First-principles data

[SevenNet-0 (machine-learned potential)] FeNiB2 (space group Pmn21, no. 31): enthalpy of formation = -0.3 eV per atom
[DFT (r2SCAN)] Ge2N2O (space group Cmc21, no. 36): mh* (harmonic average over directions) = 1.488 m_0
[DFT-PBEsol] halite (NaCl): volume per atom = 22 A^3/atom; vs expt.: volume 21.99 Å³/atom (293 K, diffraction)
[hybrid DFT (HSE06)] WS2, sheet, two layers, parallel, S over S: ionization potential (IP) = 5.9 eV